First-principles data

Q: What does DFT-PBEsol give for IrNi₅ in Cmmm ((010) in-plane biaxial strain of -2.25%)?
A: The near-Fermi-level density of states (DOS, window half-width ≈ 0.2 eV) is 1.704 states/eV per atom, the DOS spin polarization near EF is -27.18 %, the highest spin magnetic moment among all atomic sites is 0.575 Bohr magnetons, the strain energy per atom is 11.94 meV per atom and the mean in-plane stress (negative in compression) is -7.952 GPa.

Q: What does DFT-PBEsol give for LaRuCoB₂ in I-4m2?
A: The average volume per atom is 14 Å³/atom.

Task: estimate the DFT-r2SCAN result for titanium dioxide(B) (uniaxial strain ε = +1.5% along [001]) (remark: without LO-TO splitting).
Answer: top zone-centre optical mode 840 cm⁻¹
When TiO2 (C2/m) is measured, the highest zone-centre phonon is 857 cm⁻¹ (nanostructure, Raman spectroscopy).

Task: estimate the DFT-HSE06 result for CaZnLaAg in P4mm.
Answer: min. optical phonon freq. at Γ (imag. as negative) 74.87 cm⁻¹

Task: estimate the PBEsol+U result for MgBeZn₂O₄ in P3m1.
Answer: average volume per atom 10 Å³/atom

Q: What does DFT (LDA) give for CuRh2 in P-3m1 (on the lattice of IrRh2)?
A: The near-Fermi-level density of states (DOS, window half-width ≈ 0.2 eV) is 1.210 states/eV per atom and the mean Fermi speed is 3.672 10⁵ m/s.

Task: estimate the vdW-DF result for Na₂SnGeCl₆ in R3.
Answer: average volume per atom 29 Å³/atom

Q: What does AM05 give for TaZr3CN3 in Pmm2 (on the lattice of HfZr3CN3) (remark: doubtful: the k-mesh, or the interpolation on it, may be too coarse)?
A: The near-Fermi-level density of states (DOS, window half-width ≈ 0.2 eV) is 0.328 states/eV per atom.

Q: What does DFT-HSE06 give for CuScSn in P6₃mc?
A: The average volume per atom is 19 Å³/atom.

Q: What does DFT-HSE06 give for K₂AgOI in P4/mmm (using the K₂NaOI cell parameters)?
A: The calculated direct band gap is 2.472 eV.

Q: What does DFT (LDA) give for CoPd₅ in Cmmm?
A: The near-Fermi-level density of states (DOS, window half-width ≈ 0.2 eV) is 1.562 states/eV per atom, the DOS spin polarization near EF is -52.40 % and the highest spin magnetic moment among all atomic sites is 2.060 Bohr magnetons.

Q: What does DFT-HSE06 give for RhCu3Al4 in P4/mmm?
A: The calculated band gap Eg is 0.0 eV.